Simulation summary

rhombohedral Ti3NbCo8 in R3m, rhombohedral | DFT-PBEsol | density 8.299 g/cm³ | mean distance to the nearest neighbour 2.440 Å | lattice constant a 4.644 Å | lattice constant c 22.75 Å | mean distance from the Nb site to its 16 nearest neighbours 2.761 Å
hexagonal Hf3Ru3As2P in P-6, hexagonal, +1.5% biaxial strain in the (11-20) plane | PET-MAD-S 1.6 (machine-learned potential) | energy relative to the unstrained cell 7.161 meV/atom | mean in-plane stress, positive in tension 4.752 GPa
orthorhombic KLaHf2O6 in Amm2, orthorhombic | PW91 | volume 14.1 Å³ per atom
RuPtNi2Al8 in C2 | revPBE | volume 15.4 Å³ per atom
PtNiGeSi in P21, +3% biaxial strain in the (100) plane, other dimensions held | DFT-PBEsol | calculated band gap 0.00 eV
rhombohedral Be3Cd2Zn2Se7 in R3m, rhombohedral | DFT-PBEsol | volume 21.5 Å³ per atom
rutile GeO2, -2% biaxial strain in the (001) plane | HSE06@PBE | calculated smallest direct gap 3.164 eV [experimental value: unstrained GeO2 (rutile, P42/mnm): band gap = 4.68 eV (10 K, optical absorption)]
monoclinic CoPt3Si4 in Pm, monoclinic, +1.5% biaxial strain in the (001) plane, other dimensions held | DFT (r2SCAN) | mean distance to the nearest neighbour 2.368 Å | shortest distance from Co to its first shell of neighbours 2.327 Å | longest distance from Co to its first shell of neighbours 2.911 Å
monoclinic Nb6CP5 in P2/m, monoclinic | LDA (VWN) (remark: doubtful: the average over energy may be far from the value at the Fermi level itself, and can even change the other way) | density of states within about 0.4 eV of the Fermi level 0.583 states/eV per atom
tetragonal ScPb2SbO6 in P4/mmm, tetragonal, P4/mmm order with 33% unlike pairs | r²SCANh (remark: doubtful: it includes the strain energy of another functional's geometry) | energy relative to the Fm-3m order 70.95 meV/atom
monoclinic HFeO2 in C2/c, monoclinic | DFT (r2SCAN) (remark: doubtful: it includes the strain energy of another functional's geometry) | energy of formation -1.40 eV per atom [experimental value: HFeO2 (α, goethite, Pnma): formation enthalpy = -133.6 kcal/mol]
tetragonal Fe3PtNi4 in P4/mmm, tetragonal | MACE-MPA-0 (machine-learned potential) | shear modulus (Hill average) 88.61 GPa | Young's modulus (Hill average) 231.9 GPa | elastic constant C11 341.7 GPa | elastic constant C12 93.47 GPa | elastic constant C13 159.4 GPa | elastic constant C33 316.2 GPa
orthorhombic CoGe2 in Cmce, orthorhombic | PET-MAD-S 1.6 (machine-learned potential) | volume 14.0 Å³ per atom
layered perovskite Sr2TiO4, at 6 GPa | DFT-PBEsol (remark: doubtful) | mean electron mass 0.57 electron masses
monoclinic BaCaMg4As4 in P2/m, monoclinic, -2.4% biaxial strain in the (001) plane | PET-OMAD-S (machine-learned potential) | volume 24.0 Å³ per atom
trigonal MoTi2N3 in P-3m1, trigonal | DFT (LDA) (remark: doubtful: it includes the strain energy of another functional's geometry) | energy of formation -1.63 eV per atom